First-principles data

zinc chromium fluoride ZnCrF6 (space group #148), -2.4% [0001] uniaxial strain; PBEsol+U; computed E_gap: 1.37 eV
SrCuTeF (space group #129), +2.4% [100] uniaxial strain; DFT-HSE06; computed E_gap: 2.36 eV
Ni4ZnSb (space group C2/m); DFT-PBEsol; computed E_gap: 0.00 eV
antiperovskite Ni3ZnC, +1.6% biaxial strain parallel to (001); DFT-HSE06; computed E_gap: 0.00 eV
intermetallic Fe8Co2InSn (space group #139); DFT-PBEsol; computed E_gap: 0.00 eV
ScAlO3 (scandium orthoaluminate) (space group #11), (100) biaxial strain, ε∥ = +3%, ε⊥ = 0; DFT-HSE06; computed E_gap: 6.34 eV
Cd4ZnS3Te2 (space group R3m); HISS+SOC; computed E_gap: 0.64 eV
MgHg3SeTe2S (space group Pm), on the lattice of MgCd3SeTe2S; DFT (LDA); computed E_gap: 0.00 eV
magnesium cobalt platinum antimonide Mg4Co3PtSb4 (space group #215); HISS; computed E_gap: 0.00 eV
Rb2PdAsP (space group #11), -1.2% biaxial strain parallel to (001); DFT-r2SCAN; computed E_gap: 1.06 eV
barium cerium ruthenium oxide Ba2CeRuO6 (space group #225); rev-vdW-DF2+SOC; computed E_gap: 0.00 eV
magnesium copper phosphide MgCuP (space group #216); DFT-HSE06; computed E_gap: 1.59 eV
cesium indium oxide CsInO2 (space group #166); PBEsol+D3; computed E_gap: 2.14 eV
L21 TiCu2Al, +1.5% [110] uniaxial strain; HISS; computed E_gap: 0.00 eV
FePd5 (space group P-62m); DFT-HSE06; computed E_gap: 0.00 eV
intermetallic SrAg5 (space group #216), at a pressure of 2 GPa; OFR2; computed E_gap: 0.00 eV
AlB5N6 (space group #156), at a pressure of 2.5 GPa; DFT-HSE06; computed E_gap: 4.84 eV
magnesium mercury zinc sulfide Mg2Hg2ZnS5 (space group #160), lattice parameters set to Cd2Hg2ZnS5 values; HLE17; computed E_gap: 1.30 eV
In2Ga3P3Te3 (space group #25); MS0; computed E_gap: 0.00 eV
LiCuInAlTe4 (space group #82), +3% strain along the [110] axis, no transverse cell relaxation; DFT-r2SCAN; computed E_gap: 1.46 eV
Mg2Cd3Se3Te2 (space group R3m), -3.6% uniaxial strain along [0001], other dimensions held; B1WC; computed E_gap: 1.32 eV
RuSi (ruthenium monosilicide) (space group #166); PBEsol+DMFT; computed E_gap: 0.00 eV [measured: RuSi (P213): band gap 0.26 eV (electrical transport)]
ZnTiF6 (zinc fluorotitanate) (space group #225); DFT-HSE06; computed E_gap: 6.86 eV
intermetallic TiRuNiZn (space group #47), lattice parameters set to ScRuNiZn values; rSCAN; computed E_gap: 0.00 eV
gallium aluminum nitride GaAlN2 (space group #115), at a pressure of 2.5 GPa; M05; computed E_gap: 5.19 eV
mercury zinc sulfide HgZn4S5 (space group #82); HLE17; computed E_gap: 2.46 eV
PbSbO2Br (space group #107); HSE12s; computed E_gap: 2.27 eV [measured: PbSbO2Br (alloy, I4/mmm): band gap 2.67 eV (UV/Vis diffuse reflectance)]
SrC2 (strontium acetylide) (space group #12); DD-r2SCANH; computed E_gap: 4.99 eV
HfZr2S5Se (space group P3m1); HISS; computed E_gap: 1.55 eV
copper sulfide Cu3S2 (space group #155); AM05; computed E_gap: 0.00 eV
HfVPd2Si4 (space group P4/mmm); DFT-HSE06; computed E_gap: 0.00 eV
B4P3Sb (space group #38), +0.75% [001] uniaxial strain; DFT-HSE06; computed E_gap: 1.01 eV